{"formula": "Ti2Nb2O9", "sg": "Cmcm, #63", "xc": "r2SCAN", "magnetic moment [μB per atom]": 0.0}
{"formula": "Li2NiSnO4", "sg": "P2/m, #10", "xc": "r²SCAN+U", "shear modulus [GPa]": 66, "tensile modulus [GPa]": 167}
{"formula": "Hf3V4O16", "sg": "P-1", "xc": "r²SCAN+U", "B0 [GPa]": 67}
{"formula": "Na6BaSn2O6", "sg": "R-3, #148", "xc": "DD-r²SCANH with spin-orbit coupling", "calculated band gap [eV]": 3.6}
{"formula": "Be3SiO5", "sg": "P-1, #2", "xc": "r2SCAN", "formation enthalpy [eV/atom]": -3.0}
{"formula": "La2AsCl2", "sg": "R-3m", "case": "gap: HSE06, wavelength: 193, period: 100, width: 30, height: 150", "xc": "Meep, on r²SCAN", "wire grid polarizer contrast ratio at 193 nm [dB]": 36.6, "TM transmittance of the wire-grid polarizer at 193 nm [%]": 27}
{"formula": "BiV2SbO8", "sg": "C2, #5", "xc": "r2SCAN", "calculated minimum vertical gap between the valence and conduction bands [eV]": 3.02}
{"formula": "GaSn3Sb4", "sg": "Pm-3m, #221", "xc": "r2SCAN", "B0 [GPa]": 58}
{"formula": "PaNb3O10", "sg": "P6mm", "xc": "HSE06 with spin-orbit coupling where it matters, at 300 K", "hole density-of-states effective mass (HSE06) [m_0]": 3.97}
{"formula": "L10 TiIr", "xc": "r2SCAN", "magnetic moment [μB per atom]": 0.0}
{"formula": "Nb6PtAl", "sg": "Pm-3", "case": "(221) surface", "xc": "r2SCAN", "surface energy σ [J m⁻²]": 2.4}
{"formula": "ordered Hf0.75Ti0.25NiGe", "sg": "I-42m, #121", "xc": "r2SCAN", "calculated band gap [eV]": 0.7}
{"formula": "Cd2NiO4", "sg": "P4_122, #91", "xc": "r²SCAN+U", "shear modulus [GPa]": 39, "tensile modulus [GPa]": 106}
{"formula": "Ti3Si", "sg": "P6_3/mmc, #194", "xc": "r²SCAN, from the optical spectrum", "plasma frequency ωp of the free electrons [eV]": 2.85}
{"formula": "RbV4O10F", "sg": "Cmc2_1, #36", "case": "temperature: 300", "xc": "Boltzmann equation in PET-MAD, on a structure that the potential relaxed and DFT didn't", "mean phonon thermal conductivity κph at 300 K from the Peierls-Boltzmann equation with a learned interatomic potential [W/(m·K)]": 1.21, "MLIP-BTE lattice thermal conductivity κL in the best-conducting direction at 300 K [W/(m·K)]": 1.46, "min. principal κL (300 K, BTE, MLIP) [W/(m·K)]": 0.74, "max-to-min anisotropy ratio of the phonon thermal conductivity at 300 K from BTE calculations with a machine-learned force field": 1.99, "mean phonon thermal conductivity κph at 300 K for isotopically pure material (Boltzmann transport, machine-learned force field) [W/(m·K)]": 1.21, "avg. phonon linewidth/frequency (300 K, BTE, ML potential) [%]": 5.80}
{"formula": "Cd4SnAs2Se3", "sg": "I-4m2, #119", "xc": "r2SCAN", "B0 [GPa]": 53}
{"formula": "Tl3In3Se2S4", "sg": "C2/m, #12", "xc": "r2SCAN", "remark": "without LO-TO splitting", "top zone-centre optical mode [cm^-1]": 268}
{"formula": "NiZn2", "sg": "Cmmm, #65", "xc": "r2SCAN", "formation enthalpy [eV/atom]": -0.2}
{"formula": "RbCuO", "sg": "R-3c", "experiment": "RbCuO (I4/m): volume 22.12 Å³/atom (diffraction)", "xc": "r²SCAN+U", "volume [A^3/atom]": 23}
{"formula": "Ga2Si3Se2", "sg": "P-3m1, #164", "xc": "HSE06", "calculated band gap [eV]": 1.6}
{"formula": "Rh4AgIn5", "sg": "R-3m, #166", "xc": "r²SCAN, with independent particles", "thin-film extinction coefficient (k) at λ = 193 nm": 1.98, "n (film, λ = 193 nm)": 1.94, "layer thickness d (OD = 3, λ = 193 nm) [nm]": 53}
{"formula": "ZnGeTe2", "sg": "P3m1, #156", "xc": "r²SCAN+rVV10", "density [g/cm^3]": 5.82, "signed distance to the hull of all other phases (positive above) [meV atom⁻¹]": 65, "energy of cohesion [eV/atom]": 2.92}
{"formula": "La4Be5B11O27F", "sg": "P1, #1", "xc": "r²SCAN+rVV10", "magnetic moment [μB per atom]": 0.0}
{"formula": "ordered CdSe0.2S0.8", "sg": "R3m, #160", "xc": "r²SCAN+rVV10", "volume [A^3/atom]": 26}
{"formula": "Sc3GeS2", "sg": "Immm, #71", "xc": "r2SCAN", "volume [A^3/atom]": 19}
{"formula": "BaSbO3", "sg": "R-3, #148", "xc": "r²SCAN+rVV10", "mean longitudinal optical phonon energy ħω_LO [meV]": 56, "total (electronic + ionic) dielectric constant used for polaron modeling": 45.0}
{"formula": "Ge2AsO6", "sg": "P4_2/mnm, #136", "xc": "r2SCAN", "minimum plasma frequency over polarization directions [eV]": 1.08, "ratio of the two largest principal plasma energies (smaller/larger)": 1, "planar-surface αs [%]": 71, "T_vis (daylight, 200 nm thick film) [%]": 67, "plasmonic figure of merit −ε′/ε″ at 555 nm": 0.00, "555 nm reflectivity [%]": 11}
{"formula": "CaSc3O2N2", "sg": "Cmmm, #65", "xc": "r2SCAN", "minimum plasma frequency over polarization directions [eV]": 4.36, "ratio of the two largest principal plasma energies (smaller/larger)": 1, "planar-surface αs [%]": 49, "T_vis (daylight, 10 nm thick film) [%]": 96, "plasmonic figure of merit −ε′/ε″ at 633 nm": 0.00, "633 nm reflectivity [%]": 10}
{"formula": "Sc2ZrO5", "sg": "Cmcm, #63", "case": "temperature: 300", "xc": "HSE06", "phonon thermal conductivity in the direction of highest conductivity at 300 K from HSE06 Boltzmann transport calculations [W/(m·K)]": 14.92, "Tr(κL)/3 of the isotope-pure crystal at 300 K from the phonon Boltzmann equation with HSE06 [W/(m·K)]": 13.42, "fractional four-phonon scattering rate Γ4/Γ_tot of heat-carrying phonons at 300 K from the HSE06 Boltzmann transport equation (BTE) [%]": 5.7, "thermal-conductivity-weighted median phonon mean free path at 300 K from HSE06 BTE calculations [nm]": 67.6, "κph(300 K) along a from HSE06 Boltzmann transport calculations [W/(m·K)]": 14.01, "κL along b at 300 K (BTE, HSE06) [W/(m·K)]": 11.11}
{"formula": "Al4SiO8", "sg": "C2/m, #12", "xc": "HSE06", "phonon thermal conductivity in the direction of highest conductivity at 300 K from HSE06 Boltzmann transport calculations [W/(m·K)]": 42.67}
{"formula": "NaLu6Sn2N9", "sg": "P-31m, #162", "xc": "r²SCAN+rVV10", "volume [A^3/atom]": 13}
{"formula": "Cu3TaSe2S2", "sg": "Cmm2", "case": "temperature: 600, bands: hse06, carriers: holes, doping: 19", "xc": "AMSET without the carriers' screening of phonons (r²SCAN's bands fitted to HSE06's, with spin-orbit coupling)", "p-type carrier mobility at 600 K computed with AMSET [cm² V⁻¹ s⁻¹]": 109, "hole drift mobility along the second-best axis at T = 600 K from AMSET [cm² V⁻¹ s⁻¹]": 102, "fraction of hole scattering due to polar phonons in the pure crystal at 600 K [%]": 89, "intrinsic hole–polar-phonon scattering rate at 600 K [per ps]": 16.4, "hole mobility at p = 10¹⁹ cm⁻³ and 600 K (AMSET) [cm² V⁻¹ s⁻¹]": 37, "p-type conductivity at p = 10¹⁹ cm⁻³ and 600 K (AMSET) [S/cm]": 60}